Calculated properties

Calculations on Cd2SnF6 (space group Cmcm) with r2SCAN0 yield a calculated VBM–CBM gap of 4.56 eV.
Calculations on Cu5Ag2Co (space group P3m1) with DFT (LDA) yield a net spin moment of 0.21 Bohr magnetons per atom.
Calculations on VZr3C4 (space group Pm-3m) with SevenNet-0 (machine-learned potential) (remark: without LO-TO splitting) yield a maximum zone-center phonon frequency (no LO-TO splitting) of 619 1/cm.
With AM05, we obtain for ordered Sn0.125Ge0.125Si0.75 (space group R3m) (+3.6% (0001) biaxial strain) a lowest zone-center optical phonon frequency (negative if imaginary) of 92.19 1/cm.
With SCAN, we obtain for CaF2-type CoSi2 (pressurized to 12 GPa) a lowest zone-center optical phonon frequency (negative if imaginary) of 368.1 1/cm.
With LAK, we obtain for Ga2InSc3N6 (space group C2/m) (C2/m configuration, 53% heteroatomic pairs) (remark: doubtful: it includes the strain energy of another functional's geometry) a total-energy difference E − E(ordered C2) of -0.909 meV per atom.
With r2SCAN+D3(BJ), we obtain for S (space group P3_221) (ε_biax = +1.5% in the (0001) plane, all other strains zero) (remark: without LO-TO splitting) a maximum zone-center phonon frequency (no LO-TO splitting) of 508 1/cm. Experiment gives unstrained S (Fddd) a highest zone-centre phonon of 476.8 cm⁻¹ (vibrational spectroscopy below 20 K).
Calculations on zinc-blende BN with DFT-PBE yield an effective mass of electrons of 0.39 mₑ.
With HSE06@PBE, we obtain for HfZrO4 (space group P-4m2) (-1% uniaxial strain along [001]) a calculated E_g^dir of 6.320 eV.
Calculations on ordered VW0.5Mo0.5S4 (space group P-6m2) (-2% (0001) biaxial strain) with PBE+D3(BJ) yield an ε_zz (z normal to the (0001) plane) of 0.730 %.
With rVV10, we obtain for ScB3N4 (space group Imm2) (pressurized to 3 GPa) a volume of 9.4 Å3/atom.
Calculations on MoW2NbS8 (space group P-6m2) with rVV10 yield an electronic density of states near the Fermi level (within about 0.4 eV) of 0.196 states/eV per atom.
Calculations on NbRuCa2O6 (space group I4/m) (in the Sr2RuNbO6 lattice) with DFT-r2SCAN yield a net spin moment of 0.10 Bohr magnetons per atom.
Calculations on Co2Fe3V3 (space group P-4m2) (+1% (001) biaxial strain) with DFT (LDA) yield a net spin moment of 0.96 Bohr magnetons per atom.
Calculations on Hf4Zr3Mn (space group Pmm2) with DFT (LDA) (remark: doubtful: it includes the strain energy of another functional's geometry) yield a heat of formation of 0.18 eV per atom.
Calculations on ScMoGa2 (space group Pmm2) with DFT-PBEsol yield a maximum first-shell Ga–neighbour separation r_max of 3.178 Å.
With DFT-PBEsol, we obtain for Ni2LaGe2 (space group I4/mmm) (uniaxial strain ε = +0.5% along [001]) an average transverse strain of -0.163 %.
Calculations on CdPbS2 (space group R-3m) with DFT-PBEsol yield a B_0 of 72 GPa.
With DFT-PBEsol, we obtain for Pd (space group Fm-3m) an electronic density of states near the Fermi level (within about 0.2 eV) of 2.150 states/eV per atom, a ⟨v_F⟩ of 3.008 10⁵ m/s, a shear modulus (VRH average) of 56.34 GPa, a Hill Young's modulus E_H of 154.9 GPa, a C11 of 248.4 GPa and a C12 of 184.4 GPa. As measured, Pd (Fm-3m) has a shear modulus of 43.6 GPa (fcc), a Young's modulus of 123 GPa (polycrystal, 293 K), a C11 of 227.1 GPa (single crystal, 300 K) and a C12 of 176.1 GPa (fcc, 0 K).
With SevenNet-0 (machine-learned potential), we obtain for CoPt3Al6 (space group P3m1) (+2.4% biaxial strain in the (0001) plane) a volume of 16.1 Å3/atom.
With DFT-PBEsol, we obtain for Al2YLaO6 (space group I-42m) (uniaxial strain ε = +1% along [001]) an average transverse strain of -0.304 %.
Calculations on Ti2VCu3 (space group P3m1) (at 4 GPa) with DFT (LDA) yield a (V − V_0)/V_0 of -2.418 %.
Calculations on Co2IrPd2Si5 (space group P4mm) (at 9 GPa) with AM05 yield an electronic density of states near the Fermi level (within about 0.2 eV) of 0.553 states/eV per atom.
With DFT-PBEsol, we obtain for ordered Sn0.125Si0.875 (space group Pm) (ε_biax = +1% in the (001) plane, all other strains zero) an E(ε) − E(0) of 2.488 meV per atom and a mean in-plane stress σ_∥ (positive = tensile) of 1.933 GPa.
Calculations on Co2Pt2SiGe (space group P-6m2) with DFT-r2SCAN yield an electronic density of states near the Fermi level (within about 0.2 eV) of 0.321 states/eV per atom, a spin polarization ratio near the Fermi energy of -19.83 % and a highest spin magnetic moment among all atomic sites of 1.599 Bohr magnetons.
With PET-OMat-S (machine-learned potential), we obtain for Li2SrSi2 (space group I4/mmm) a shear modulus (VRH average) of 29.95 GPa, a Hill Young's modulus E_H of 69.52 GPa, a C11 of 64.28 GPa, a C12 of 28.97 GPa, a C13 of 15.97 GPa and a C33 of 59.17 GPa.
With MACE-MPA-0 (machine-learned potential), we obtain for SmBCO (Cu3SmBa2O7) (+2.4% (001) biaxial strain) a volume of 14.4 Å3/atom. When unstrained Cu3SmBa2O7 (Pmmm) is measured, the volume is 13.57 Å³/atom (diffraction).
Calculations on VTaO5 (space group P2_1/m) (in the TaNbO5 lattice) with DFT-PBEsol yield a calculated E_g^dir of 1.072 eV.
With rev-vdW-DF2, we obtain for ordered ZrS0.5SeTe0.5 (space group P3m1) a calculated VBM–CBM gap of 0.00 eV.
Calculations on ordered VS0.5Se0.5Te (space group P3m1) with rev-vdW-DF2 yield a volume of 21.5 Å3/atom.
Calculations on high quartz (SiO2) (pressurized to 10 GPa) with GW (G₀W₀@PBE) yield a calculated VBM–CBM gap of 8.64 eV. Experiment gives SiO2 (amorphous, fused silica) at ambient pressure a band gap of 8.9 eV.
Calculations on a nanosheet of Sb2SeTe2 with HSEsol (remark: doubtful) yield a VBM depth below vacuum of 5.41 eV.